cooperite (platinous sulfide), biaxial ε$_∥$ = +1%, (001) plane | SevenNet-0 (machine-learned potential) | V/N 19 Å^3/atom; vs expt.: unstrained PtS (P42/mmc): volume = 18.36 Å³/atom (diffraction)
zinc-blende AlAs (F-43m), -3% uniaxial strain along [111] | GGA-PBE | V/N 23 Å^3/atom; vs expt.: unstrained AlAs (F-43m): volume = 22.67 Å³/atom (diffraction)
PtPdGeSi (Pm), uniaxially strained by -1% along [100] | GGA-PBEsol | V/N 15 Å^3/atom
γ-copper monobromide, biaxial ε$_∥$ = +2%, (111) plane | PET-MAD-S 1.6 (machine-learned potential) | V/N 23 Å^3/atom; vs expt.: unstrained CuBr (F-43m): volume = 23.09 Å³/atom (diffraction)